SiC (silicon carbide) [P3m1, no. 156], uniaxial [11-20] strain of -3%
functional: Vashishta (force field)
volume: 10.1 Å³/atom
expt.: unstrained SiC (R3m): volume 10.35 Å³/atom (diffraction)

Y<sub>2</sub>AgSn [Fm-3m, no. 225]
functional: vdW-DF-cx
volume: 24.4 Å³/atom

Y<sub>2</sub>C<sub>3</sub>N<sub>6</sub> [C2/m, no. 12]
functional: PET-OMat-S (machine-learned potential)
volume: 13.0 Å³/atom

Ir<sub>4</sub>Se<sub>3</sub>SF<sub>4</sub> [R3m, no. 160]
functional: HSE06+D3
volume: 17.1 Å³/atom

ordered W<sub>0.5</sub>Mo<sub>0.5</sub>Al [Cmmm, no. 65]
functional: MS2
volume: 15.2 Å³/atom

MgBe<sub>5</sub>S<sub>2</sub>Te<sub>4</sub> [P3m1, no. 156], uniaxial [0001] strain of -1.5%
functional: r2SCAN meta-GGA
volume: 21.2 Å³/atom

Pt2Pd3 [I4/mmm], +0.5% biaxial strain in the (110) plane
functional: r2SCAN meta-GGA
volume: 15.1 Å³/atom

Cu<sub>2</sub>Al [Cmcm, no. 63]
functional: HSE06 hybrid DFT
volume: 12.7 Å³/atom